DFT (PBEsol) predicts that Ta<sub>4</sub>NbMo<sub>3</sub>C<sub>4</sub> (Pm) has a calculated electronic band gap of 0.00 eV.
DFT (LDA) predicts that Si7C3Ge4 (Imm2) (at 10 GPa) has a calculated electronic band gap of 0.00 eV.
DFT (LDA) gives TiReS4 (P-6m2) (at 2 GPa) a calculated electronic band gap of 0.00 eV.
DFT (PBE) gives CuAsF<sub>4</sub> (Cmmm) a calculated electronic band gap of 0.00 eV.
hybrid DFT (HSE06) predicts that CrNiSe<sub>2</sub> (P-3m1) (at 7.5 GPa) has a calculated electronic band gap of 0.00 eV.
DFT (PBE) gives ordered PbS<sub>0.25</sub>Se<sub>0.5</sub>Te<sub>0.25</sub> (C2/m) (+2% uniaxial strain along [010]) a calculated electronic band gap of 0.26 eV.
DFT (LDA) predicts that Pd5Al3 (Pbam) (+3% biaxial strain in the (010) plane) has a calculated electronic band gap of 0.00 eV.
GW (G₀W₀@PBE) predicts that Mg<sub>4</sub>H<sub>7</sub>F (Amm2) (-1.5% uniaxial strain along [010]) has a calculated electronic band gap of 6.16 eV.
DFT (LDA) predicts that ordered SnS<sub>0.5</sub>Se<sub>0.5</sub> (Amm2) (on the lattice of Pb2SSe) has a calculated electronic band gap of 0.50 eV.
r²SCANh predicts that ordered HgSe<sub>0.5</sub>Te<sub>0.5</sub> (P3m1) (remark: doubtful: the k-mesh, or the interpolation on it, may be too coarse) has a calculated electronic band gap of 0.23 eV.
hybrid DFT (HSE06) gives MoSeTe (P-6m2) a calculated electronic band gap of 1.03 eV.
DFT (r2SCAN) predicts that β-potassium bismuth sulfide (P2/m order with 50% unlike pairs) has a calculated electronic band gap of 1.78 eV. As measured, KBiS2 (R-3m) has a band gap of 1.55 eV (powder, diffuse reflectance).
PBE+D3(BJ) gives cubic cesium tin bromide (Pm-3m) (+2.4% biaxial strain in the (001) plane) a calculated electronic band gap of 0.47 eV.
DFT (LDA) gives Sn<sub>2</sub>CGe (R3m) (+2% uniaxial strain along [1-100], other dimensions held) a calculated electronic band gap of 0.00 eV.
hybrid DFT (HSE06) predicts that Ga2AlAs3 (P3m1) (-1% uniaxial strain along [11-20]) has a calculated electronic band gap of 1.61 eV.
HSE03 predicts that a free-standing 2D crystal of molybdenum(VI) oxide (-0.5% uniaxial strain in its plane, at right angles to a shortest lattice vector) has a calculated electronic band gap of 2.76 eV.